With mBJ, we obtain for SnSiO4 (P21) (+2.4% uniaxial strain along [100]) a calculated band gap of 4.53 eV.
Calculations on CoNiAl2 (P4/mmm) (at 1.5 GPa) with PET-OMAD-S (machine-learned potential) yield a cell volume per atom of 11.4 Å³ per atom.
With r2SCAN, we obtain for SnSi7C8 (Cm) (+1.5% shear strain between [001] and [010]) a ⟨d$_{NN}$⟩ of 1.891 Å, a minimum first-shell distance around Sn of 2.059 Å and a maximum first-shell bond length around tin of 2.134 Å.
Calculations on LaAg$_2$In (Fm$\bar{3}$m, #225) (+1.5% (110) biaxial strain) with PBE yield a mass per unit volume of 8.071 g/cm3, a ⟨d$_{NN}$⟩ of 3.109 Å, a minimum first-shell distance around La of 3.149 Å, a maximum first-shell bond length around lanthanum of 3.161 Å and a lattice strain Δd/d$_0$ of the (110) planes of -1.585 %.
With MACE-MPA-0+D3(BJ) (machine-learned potential), we obtain for bismuth selenide (Bi$_2$Se$_3$) (Pnma, #62) (-2.4% (010) biaxial strain) a cell volume per atom of 27.2 Å³ per atom. Experimentally, unstrained Bi2Se3 (Pnma) has a volume of 28.11 Å³/atom (diffraction).
Calculations on CNb2 (P-3m1) with PET-MAD-S 1.6 (machine-learned potential) yield a C$_{44}$ of 34.31 GPa, a Hill-averaged Poisson ratio of 0.368, a longitudinal sound velocity v$_l$ (polycrystalline) of 6.035 km/s, a polycrystalline transverse sound velocity of 2.753 km/s and a Debye temperature from elastic constants of 381.8 K. Measurements on NbC0.5 (alloy, rhombic) find a Debye temperature of 662 K (calorimetric).
Calculations on NiCoO$_2$ (R$\bar{3}$m, #166) (+1.5% (0001) biaxial strain) with PBEsol (remark: doubtful) yield an electronic density of states near the Fermi level (within about 0.2 eV) of 0.436 states/eV per atom.
Calculations on face-centered cubic copper with LDA (remark: doubtful) yield a Voigt–Reuss–Hill shear modulus of 65.34 GPa, an E$_{Hill}$ of 176.7 GPa, a C$_{11}$ of 243.7 GPa, a C$_{12}$ of 176.4 GPa, a C$_{44}$ of 101.7 GPa and a Hill-averaged Poisson ratio of 0.352. Experiment gives it a shear modulus of 48.3 GPa (293 K, isotropic aggregate), a Young's modulus of 117 GPa (bulk material), a C11 of 166.1 GPa (fcc, single crystal, 298 K, adiabatic), a C12 of 123 GPa (fcc, single crystal, 298 K), a C44 of 75.7 GPa (fcc) and a Poisson's ratio of 0.35 (annealed).
With PBE, we obtain for V$_2$AlO$_4$ (Fd$\bar{3}$m, #227) (shear strain of +6.75% between the [110] and [001] directions) an electronic density of states near the Fermi level (within about 0.4 eV) of 0.613 states/eV per atom, an E$_{strained}$ − E$_{unstrained}$ of 9.938 meV/atom and a τ of 4.759 GPa.
Calculations on Ga$_3$AlN$_2$P$_2$ (P3m1, #156) with PET-MAD-S 1.6 (machine-learned potential) yield a cell volume per atom of 15.3 Å³ per atom.
With PBE, we obtain for Rb$_2$Pd$_3$S$_4$ (Fmmm, #69) a calculated smallest direct gap of 1.233 eV.
With r2SCAN, we obtain for HfZrTi$_2$O$_8$ (Cmm2, #35) ([100] axis strained uniaxially by -1%) a calculated smallest direct gap of 2.842 eV.
With SCAN, we obtain for Fe$_6$GaAs (P$\bar{6}$m2, #187) (spin-restricted) a calculated band gap of 0.00 eV.
Calculations on Ru$_3$Ni (Immm, #71) (at 1.5 gigapascals) with vdW-DF-cx yield a cell volume per atom of 12.9 Å³ per atom.
Calculations on chromium dihydride (CrH$_2$) (Fm$\bar{3}$m, #225) with WC (remark: not the ground state) yield a ⟨v$_F$⟩ of 3.290 10⁵ m/s, a spin polarization ratio near the Fermi energy of 0.16 % and a highest spin magnetic moment among all atomic sites of 0.544 μ_B.
Calculations on InGa$_2$PAs$_2$ (P3m1, #156) with PBE yield a unit-cell parameter a of 4.107 Å, a cell parameter along the c axis of 10.12 Å, a mass per unit volume of 4.886 g/cm3, a ⟨d$_{NN}$⟩ of 2.473 Å, a minimum first-shell distance around P of 2.392 Å and a maximum first-shell bond length around phosphorus of 2.478 Å.
With HSE06@PBE, we obtain for cubic calcium zirconate (Pm$\bar{3}$m, #221) (optimized from Pm-3m input geometry) a calculated smallest direct gap of 5.635 eV.
Calculations on α-quartz SiO2 (P3121) (at 5 GPa) with non-SCC DFTB (tight binding) (remark: without LO-TO splitting) yield a highest Γ-point phonon frequency of 1153 1/cm. Experiment gives SiO2 (P3221) at ambient pressure a highest zone-centre phonon of 1157 cm⁻¹ (1.5 K, infrared reflectivity fit).
Calculations on HfO2 (P42/nmc) (+2% biaxial strain in the (001) plane) with LDA yield a calculated smallest direct gap of 4.313 eV. As measured, unstrained HfO2 (monoclinic, P21/c) has a smallest direct gap of 5.61 eV (powder, 300 K, diffuse reflectance).
With PBEsol, we obtain for HgCd$_7$S$_6$Te$_2$ (P3m1, #156) (-1% (0001) biaxial strain) a cell volume per atom of 26.7 Å³ per atom.
With GFN1-xTB (tight binding), we obtain for β-copper(I) chloride ([1$\bar{1}$00] axis strained uniaxially by -1.6%) a CBM effective mass of 0.40 m_e. As measured, unstrained CuCl (cubic (Td), F-43m) has an electron mass of 0.4 m_e (single crystal).
Calculations on In$_2$Al$_5$As$_7$ (I$\bar{4}$m2, #119) (+3% (110) biaxial strain) with PET-MAD-S 1.6 (machine-learned potential) yield an E$_{strained}$ − E$_{unstrained}$ of 11.98 meV/atom and a ⟨σ$_∥$⟩ (tension positive) of 2.614 GPa.
Calculations on B1 potassium fluoride (at 8 gigapascals) with GW (G0W0 from PBE) yield a calculated smallest direct gap of 10.65 eV. In experiments on KF (Fm-3m) at ambient pressure, the band gap is 10.9 eV.
With GFN1-xTB (tight binding), we obtain for hexagonal graphite (carbon) (remark: without LO-TO splitting) a highest Γ-point phonon frequency of 1505 1/cm. Experiment gives C (P63/mmc) a highest zone-centre phonon of 1588 cm⁻¹ (hexagonal graphite, 298 K, E1u mode, infrared-active, infrared reflectance).